DFT results

optB88-vdW predicts that B1 CdO has a transverse speed of sound in a polycrystal of 2.578 km/s and an elastic Debye temperature of 361.5 K. As measured, it has a Debye temperature of 450 K.
DFT (PBE) gives rutile HfO2 [P4_2/mnm] a transverse speed of sound in a polycrystal of 3.373 km/s and an elastic Debye temperature of 480.2 K. Experimentally, HfO2 (P21/c) has a Debye temperature of 484 K (polycrystal, from elastic constants, from sonic-resonance elastic moduli).
DFT (PBEsol) gives Pt [Fm-3m] a transverse speed of sound in a polycrystal of 1.723 km/s and an elastic Debye temperature of 235.0 K. Measurements on it find a transverse speed of sound of 1690 m/s, or 1.69 km/s (fcc) and a Debye temperature of 240 K (calorimetric, low-temperature limit).
DFT (PBE) predicts that Al3PAsSb [Imm2] (in the Ga3PAsSb lattice) has a transverse speed of sound in a polycrystal of 3.274 km/s and an elastic Debye temperature of 372.0 K.
DFT (PBEsol) predicts that PbGeSi2O8 [C2/m] has a transverse speed of sound in a polycrystal of 4.293 km/s and an elastic Debye temperature of 668.7 K.
PET-OMat-S (machine-learned potential) gives ZnIn2S4 [Aem2] a transverse speed of sound in a polycrystal of 2.155 km/s and an elastic Debye temperature of 244.0 K.
DFT-LDA predicts that As [Pm-3m] has a transverse speed of sound in a polycrystal of 2.550 km/s and an elastic Debye temperature of 313.6 K. Experiment gives As (R-3m) a Debye temperature of 282 K (calorimetric, crystalline).
optB88-vdW gives Al2AsSb [R3m] a transverse speed of sound in a polycrystal of 2.994 km/s and an elastic Debye temperature of 330.1 K.
GFN1-xTB (tight binding) gives B6N5P [Cm] a transverse speed of sound in a polycrystal of 9.024 km/s and an elastic Debye temperature of 1554 K.
DFT (PBEsol) gives ZrNbNO3 [P2_1] a transverse speed of sound in a polycrystal of 4.126 km/s and an elastic Debye temperature of 613.7 K.
r2SCAN meta-GGA predicts that Sr3ZrSn2O9 [Pmm2] (remark: doubtful) has a transverse speed of sound in a polycrystal of 4.096 km/s and an elastic Debye temperature of 565.8 K.
PBE+D3 predicts that Al3As2P [P3m1] has a transverse speed of sound in a polycrystal of 3.647 km/s and an elastic Debye temperature of 428.8 K.
PET-OMat-S (machine-learned potential) predicts that CaZrC4 [P2/m] (P-1 ordering, 67% unlike pairs) (remark: doubtful) has a transverse speed of sound in a polycrystal of 3.289 km/s and an elastic Debye temperature of 468.3 K.
DFT (PBEsol) predicts that HfSnGe2O8 [Cmm2] has a transverse speed of sound in a polycrystal of 3.895 km/s and an elastic Debye temperature of 583.8 K.
DFT (PBE) gives TiSiO4 [Cmmm] a transverse speed of sound in a polycrystal of 5.910 km/s and an elastic Debye temperature of 926.3 K.
PET-OMAD-S (machine-learned potential) gives Sn3N4 [I-43d] a transverse speed of sound in a polycrystal of 2.513 km/s and an elastic Debye temperature of 341.6 K.
DFT (PBEsol) gives IrPdSi2 [Pmm2] a transverse speed of sound in a polycrystal of 2.815 km/s and an elastic Debye temperature of 392.9 K.
DFT (PBEsol) gives MgZn3Se4 [Cm] a transverse speed of sound in a polycrystal of 2.192 km/s and an elastic Debye temperature of 255.9 K.
DFT (PBEsol) predicts that Mo [Im-3m] (remark: doubtful) has a transverse speed of sound in a polycrystal of 3.497 km/s and an elastic Debye temperature of 468.1 K. Experimentally, it has a transverse speed of sound of 3350 m/s (298 K) and a Debye temperature of 450 K (bcc).
r2SCAN meta-GGA gives TiSi [Cmmm] a transverse speed of sound in a polycrystal of 3.568 km/s and an elastic Debye temperature of 489.0 K.
MACE-MPA-0 (machine-learned potential) predicts that ZrHf3Si4 [Pc] has a transverse speed of sound in a polycrystal of 3.418 km/s and an elastic Debye temperature of 436.9 K.
DFT (PBE) predicts that Pb2ZrTiO6 [Cm] has a transverse speed of sound in a polycrystal of 1.919 km/s and an elastic Debye temperature of 266.2 K.
DFT (PBEsol) predicts that LiNbO3 [P4/mbm] has a transverse speed of sound in a polycrystal of 4.772 km/s and an elastic Debye temperature of 703.2 K. Experiment gives LiNbO3 (R3c) a Debye temperature of 569.2 K (293 K, from elastic constants, Hill average from single-crystal elastic constants, resonance). Experiment gives LiNbO3 (trigonal, R3c) a transverse speed of sound of 3.777 km/s (single crystal, 293 K, Hill average of single-crystal constants, adiabatic, resonance).
PET-OMAD-S (machine-learned potential) predicts that diamond cubic Si [Fd-3m] has a transverse speed of sound in a polycrystal of 4.671 km/s and an elastic Debye temperature of 568.8 K. As measured, Si (Fd-3m) has a transverse speed of sound of 5845 m/s (diamond, 298 K) and a Debye temperature of 658 K (diamond, below 4 K).
DFT (PBE) gives InGaP2 [P-4m2] a transverse speed of sound in a polycrystal of 2.997 km/s and an elastic Debye temperature of 345.8 K.
r2SCAN meta-GGA gives TlAlPAs [Pmm2] a transverse speed of sound in a polycrystal of 2.475 km/s and an elastic Debye temperature of 280.8 K.
MACE-MPA-0+D3(BJ) (machine-learned potential) predicts that Ga3ScO6 [R-3] has a transverse speed of sound in a polycrystal of 3.758 km/s and an elastic Debye temperature of 575.9 K.
DFT (PBE) predicts that Si2As2O [Cmc2_1] has a transverse speed of sound in a polycrystal of 2.866 km/s and an elastic Debye temperature of 339.8 K.
DFT (PBE) gives zinc-blende YN a transverse speed of sound in a polycrystal of 2.660 km/s and an elastic Debye temperature of 338.2 K.
PBE+D3 gives zinc-blende InN a transverse speed of sound in a polycrystal of 2.761 km/s and an elastic Debye temperature of 367.4 K. Experiment gives InN (P63mc) a Debye temperature of 674 K (300 K).
r2SCAN meta-GGA predicts that In3AlGa2As6 [P31m] has a transverse speed of sound in a polycrystal of 2.596 km/s and an elastic Debye temperature of 291.9 K.
optB86b-vdW predicts that Cu [Fm-3m] has a transverse speed of sound in a polycrystal of 2.433 km/s and an elastic Debye temperature of 358.4 K. In the lab, it shows a transverse speed of sound of 2270 m/s (298 K, rolled) and a Debye temperature of 343 K (calorimetric, low temperature).